Computed values

We ran DFT-HSE06 on Ga3AlPAs3 (Amm2) (+1.5% biaxial strain in the (001) plane) and found that its volume is 22.7 Å³/atom.
When KTlO (R-3m) is calculated with MACE-MPA-0+D3(BJ) (machine-learned potential), the volume is 23.0 Å³/atom. As measured, KTlO (C2/m) has a volume of 23.41 Å³/atom (diffraction).
When KRuO3 (P21/m, monoclinic) is calculated with DFT-r2SCAN, the volume is 14.2 Å³/atom.
We ran PET-OMat-S (machine-learned potential) on GeSiO4 (Cmmm) (at 3 GPa) and found that its volume is 8.8 Å³/atom.